Simulation summary

CuAu-type InGaP2, (001) biaxial strain, ε = +1%; PBEsol; longitudinal acoustic velocity (polycrystalline average) 5.268 km/s; isotropic aggregate VS 2.979 km/s; ΘD (elastic) 347.5 K
CdTe, (001) biaxial strain, ε = +1%; PBEsol; longitudinal acoustic velocity (polycrystalline average) 3.191 km/s; isotropic aggregate VS 1.560 km/s; ΘD (elastic) 160.4 K; vs experiment: unstrained CdTe (F-43m): Debye temperature = 161 K (calorimetric, low-temperature heat capacity); unstrained CdTe (zincblende, F-43m): longitudinal speed of sound = 3.35 km/s, transverse speed of sound = 1.7 km/s (300 K)
elpasolite Cs2NaScF6 (Fm-3m); PET-OMAD-S (machine-learned potential); longitudinal acoustic velocity (polycrystalline average) 3.875 km/s; isotropic aggregate VS 2.167 km/s; ΘD (elastic) 279.3 K
rock-salt RbF; PBEsol; longitudinal acoustic velocity (polycrystalline average) 3.503 km/s; isotropic aggregate VS 1.917 km/s; ΘD (elastic) 226.9 K; vs experiment: longitudinal speed of sound = 3.42 km/s (rock salt, polycrystal), transverse speed of sound = 1.82 km/s (rock salt, polycrystal), Debye temperature = 228 K
tetragonal LaScP2 (P4/mmm); PBEsol; longitudinal acoustic velocity (polycrystalline average) 5.792 km/s; isotropic aggregate VS 3.371 km/s; ΘD (elastic) 392.9 K
cubic LuS (Fm-3m), lattice fixed to that of LaS; MACE-MPA-0 (machine-learned potential); longitudinal acoustic velocity (polycrystalline average) 2.524 km/s; isotropic aggregate VS 1.362 km/s; ΘD (elastic) 154.0 K
CsCl-type CsBr (Pm-3m); PBEsol; longitudinal acoustic velocity (polycrystalline average) 2.486 km/s; isotropic aggregate VS 1.435 km/s; ΘD (elastic) 140.7 K; vs experiment: longitudinal speed of sound = 2.491 km/s (CsCl type, single crystal, 286 K, Hill average of single-crystal constants, ultrasonic pulse), transverse speed of sound = 1.393 km/s (CsCl structure, polycrystal, derived from elastic constants and density, VRH average), Debye temperature = 125 K
padmaite (PdBiSe); PET-OMAD-S (machine-learned potential); longitudinal acoustic velocity (polycrystalline average) 3.619 km/s; isotropic aggregate VS 1.752 km/s; ΘD (elastic) 209.0 K; vs experiment: Debye temperature = 186 K (calorimetric, low-temperature heat capacity)